Within HSE03, Sn2Ge2SSe3 in Cmmm is found to have a calculated band gap of 0.00 eV. Ca1 Cd1 Mg2 Se1 Te3 in P1 was studied in GGA-PBEsol, where its energy of formation equals -0.93 eV per atom. Within HSE12s, InGaAs2 in P3m1 is found to have a calculated smallest direct gap of 0.538 eV. In the lab, Ga0.5In0.5As (alloy, F-43m) shows a band gap of 0.72 eV (polycrystal, 300 K, direct, n = 5e16 to 2.5e18 cm-3, photoconductivity). C1 Cl3 F3 Ge1 in C2/m (fixed CCl3F3Si cell) was studied in DFT-LDA, where its hole mass (harmonic mean over directions) equals 2.151 m_e. In4HgS3 in P2/c was studied in r²SCAN, where its energy of formation equals -0.43 eV per atom. Within vdW-DF-cx, Cd2Pb in Fm-3m (remark: without LO-TO splitting) is found to have a top optical phonon of 100 cm⁻¹. Within revM06, Al5 As1 Ga1 P5 in P3m1 is found to have a calculated band gap of 3.22 eV. Within G0W0+BSE, Au2 C1 O3 in P2_1/m is found to have a binding energy of the lowest direct exciton of 0.340 eV. Re1 S1 Te1 in F-43m was studied in PET-OMAD-S (machine-learned potential), where its shear modulus (Hill average) equals 38.39 GPa, its Young's modulus (Hill average) equals 100.1 GPa, its elastic constant C11 equals 123.1 GPa, its elastic constant C12 equals 66.28 GPa, its elastic constant C44 equals 46.94 GPa and its Poisson's ratio (Hill average) equals 0.304. Within optB88-vdW, Pb1 Sr1 Te2 in P4/mmm (fixed CaPbTe2 cell) is found to have an elastic constant C33 of 129.6 GPa, an elastic constant C44 of 10.64 GPa and a Poisson's ratio (Hill average) of 0.297. Within DFT-LDA, C10H6Cl2AuI4N2 in P-1 is found to have a density of states within about 0.4 eV of the Fermi level of 0.112 states/eV per atom. Within MACE-MPA-0 (machine-learned potential), Al1 In1 Ir2 Mg2 Ti2 in P-4m2 (under biaxial strain of +0.5% in the (001) plane) is found to have a volume of 16.1 Å³ per atom. 21H-SiC in P3m1 (+3% biaxial strain parallel to (0001), zero out-of-plane strain) was studied in r²SCAN (remark: without LO-TO splitting), where its top optical phonon equals 938 cm⁻¹. As measured, unstrained SiC (3-layer polytype, F-43m) has a highest zone-centre phonon of 795 cm⁻¹ (Raman). Mg1 Te2 Zr1 in P6_3/mmc was studied in r²SCAN, where its mean electron mass equals 0.64 electron masses. Within GGA-PBEsol, As2 Hg1 in Pna2_1 is found to have an elastic Debye temperature of 186.4 K. B11 TiAg in P4/nmm was studied in GGA-PBEsol (remark: doubtful), where its mean Fermi velocity equals 3.735 10⁵ m/s. Within r2SCANh, Ac2SiI2 in P-3m1 (-2% biaxial strain in the (0001) plane) is found to have a calculated band gap of 0.77 eV. Mg2In6N in Fm-3m was studied in rMS-RPBEl (remark: doubtful), where its density of states within about 0.2 eV of the Fermi level equals 0.332 states/eV per atom. Nb2V2B3 in C2/m was studied in DFT-LDA (remark: doubtful: it includes the strain energy of another functional's geometry), where its energy of formation equals -0.39 eV per atom. Within HSE, ordered Si0.5Ge0.5 in P-4m2 is found to have a calculated band gap of 1.04 eV. Measurements on Si0.5Ge0.5 (alloy, amorphous) find an optical gap of 1.45 eV (film, hydrogenated a-Si,Ge:H, about 50 at.% Ge, glow discharge, Tauc plot). Within GGA-PBEsol, Co5 Mn1 Tl6 in Cmmm is found to have a density of 13.45 g/cm³, a mean distance to the nearest neighbour of 2.713 Å, a lattice constant a of 4.454 Å, a lattice constant b of 13.63 Å, a lattice constant c of 6.407 Å and a mean distance from the Tl site to its 8 nearest neighbours of 2.764 Å. Within GGA-PBEsol, CdS2O7 in P-1 is found to have an energy of formation of -1.40 eV per atom. W6Ni7 in R-3m (+1% biaxial strain in the (0001) plane) was studied in GGA-PBEsol, where its density of states within about 0.4 eV of the Fermi level equals 1.092 states/eV per atom, its energy relative to the unstrained cell equals 4.414 meV/atom and its mean in-plane stress, positive in tension equals 5.529 GPa. Within r2SCAN+rVV10, Pb1 S1 in R3m is found to have a volume of 31.0 Å³ per atom. Experiment gives Pb1 S1 (Fm-3m) a volume of 25.98 Å³/atom (200 K, diffraction).